Computed values

Compound & Space group & Case & Method & Remark & Result & measured \\
\hline
tetragonal ordered ZrSiTe0.5Se0.5 & P4mm, #99 & +2% biaxial strain in (110), no Poisson relaxation & r2SCAN meta-GGA & - & D(E) averaged from about 0.2 eV below to about 0.2 eV above EF 0.159 states/eV per atom; strain energy Es 7.489 meV atom⁻¹; mean in-plane stress σ∥ (positive = tensile) 2.642 GPa & - \\
rhombohedral MnFe2Co & R-3m, #166 & - & HSE06 hybrid DFT & - & net magnetic moment μ 3.01 μB per atom & - \\
V2AlC MAX phase & P6_3/mmc, #194 & uniaxial [1-100] strain of +4.5% & SCAN+rVV10 & - & calculated electronic band gap 0.00 eV & unstrained V2AlC (MAX phase, P63/mmc): band gap 0 eV (a metal, no gap) \\
tetragonal Nd2BiO2 & I4/mmm, #139 & - & DFT (PBEsol) & doubtful & D(E) averaged from about 0.2 eV below to about 0.2 eV above EF 2.254 states/eV per atom & - \\
TiNb2CN2 & P3m1 & - & PET-OMat-S (machine-learned potential) & - & bulk elastic modulus 266 GPa & - \\
orthorhombic TaAl & Cmmm, #65 & - & MS1 & - & volume 16.4 Å³/atom & - \\
tetragonal Sr4Bi2O & I4mm, #107 & - & PBEsol+D3 & doubtful & calculated smallest direct gap 1.045 eV & - \\
orthorhombic ordered Sc0.5In0.5N & Pmma, #51 & - & SCAN+rVV10 & - & heat of formation -1.05 eV/atom & - \\
hexagonal TaMoRu3Ir3 & P-6m2, #187 & - & r2SCAN+D3(BJ) & - & heat of formation -0.39 eV/atom & - \\
triclinic AgCuIn2SeS3 & P1, #1 & - & rev-vdW-DF2 & doubtful: it includes the strain energy of another functional's geometry & heat of formation -0.49 eV/atom & - \\
trigonal AgZn2 & P-3m1, #164 & fixed PtZn2 cell & r2SCAN meta-GGA & - & average nearest-neighbor distance ⟨dNN⟩ 2.629 angstrom; mean Ag-site bond distance (CN = 12) 2.763 angstrom & - \\
ZnO & - & - & r2SCAN+D4 & - & calculated smallest direct gap 1.236 eV & band gap 3.2 eV (bulk) \\
trigonal ZrV2S3Se3 & P3m1, #156 & - & r2SCAN meta-GGA & - & net magnetic moment μ 0.23 μB per atom & - \\
hexagonal RbBrF2 & P6_3/mmc, #194 & +1% (0001) biaxial strain & DFT (PBEsol) & without LO-TO splitting & highest optical phonon frequency at Γ 507 1/cm & - \\
triclinic ZnSiO3 & P-1, #2 & - & optB88-vdW & - & heat of formation -2.30 eV/atom & ZnSiO3 (phase not stated): formation enthalpy -294.6 kcal/mol (298 K) \\
monoclinic SnPbSi2CGe3 & Cm, #8 & - & PET-MAD-S 1.6 (machine-learned potential) & - & volume 22.0 Å³/atom & - \\
cubic VRhSn & F-43m, #216 & - & DFT (PBEsol) & - & calculated smallest direct gap 0.789 eV & - \\
tetragonal CuAlTe2 & I-42d, #122 & +3% (100) biaxial strain & MACE-MPA-0+D3(BJ) (machine-learned potential) & without LO-TO splitting & highest optical phonon frequency at Γ 304 1/cm & - \\
rhombohedral KTlPb2Br6 & R3, #146 & - & MACE-MPA-0 (machine-learned potential) & - & heat of formation -1.25 eV/atom & - \\
hexagonal MoTaSe4 & P-6m2, #187 & - & BEEF-vdW & - & heat of formation -0.69 eV/atom & - \\
2H-WSe2 & - & +2.25% biaxial strain in (0001), no Poisson relaxation & GFN1-xTB (tight binding) & without LO-TO splitting & highest optical phonon frequency at Γ 301 1/cm & unstrained WSe2 (P63/mmc): highest zone-centre phonon 310 cm⁻¹ (resonant Raman scattering) \\
triclinic ordered Si0.25Ge0.75S1.5Se0.5 & P1, #1 & - & PET-MAD-S 1.6+D3(BJ) (machine-learned potential) & doubtful: it relaxed to a cell whose proportions differ from the given one's by over 8% & heat of formation -0.48 eV/atom & - \\
monoclinic V3Zn6Al2Ga & C2/m, #12 & pressure: 2 GPa & DFT (PBEsol) & - & D(E) averaged from about 0.4 eV below to about 0.4 eV above EF 0.397 states/eV per atom & - \\
Al2TaAsO8 & Cmmm & - & HISS & - & polycrystalline shear wave velocity 4.927 km/s; elastic-constant Debye temperature TD 770.5 K & - \\
InGaPAs & P3m1 & - & r2SCAN meta-GGA & - & minimum optical phonon frequency ω_min at the Γ point (imaginary modes negative) 35.20 1/cm & - \\
PbTe & P63/mmc & +1.6% uniaxial strain along [11-20] & DFT-LDA & without LO-TO splitting & highest optical phonon frequency at Γ 111 1/cm & unstrained PbTe (rocksalt, Fm-3m): highest zone-centre phonon 25.81 cm⁻¹ (single crystal, 100 K, inelastic neutron scattering) \\
cubic Sr2TlTaO6 & Fm-3m, #225 & - & MACE-MPA-0+D3(BJ) (machine-learned potential) & - & volume 14.6 Å³/atom & - \\
hexagonal K2TiH6 & P-62m, #189 & - & DD-r2SCANH & - & calculated smallest direct gap 5.302 eV & - \\
Mo2RuRh3Si2 & I4mm & -1.6% uniaxial strain along [110] & LAK & - & D(E) averaged from about 0.2 eV below to about 0.2 eV above EF 0.426 states/eV per atom & - \\
trigonal Sc3Ag2 & P-3m1, #164 & - & r2SCAN meta-GGA & - & heat of formation -0.07 eV/atom & - \\
Al6P5As & P-4m2 & on the lattice of Ga6P5As & HSE06 hybrid DFT & - & calculated smallest direct gap 2.196 eV & - \\
tetragonal RbIn4I5 & I4/m, #87 & +2.25% (001) biaxial strain & DFT (PBEsol) & - & strain energy Es 5.270 meV atom⁻¹; mean in-plane stress σ∥ (positive = tensile) 0.846 GPa & - \\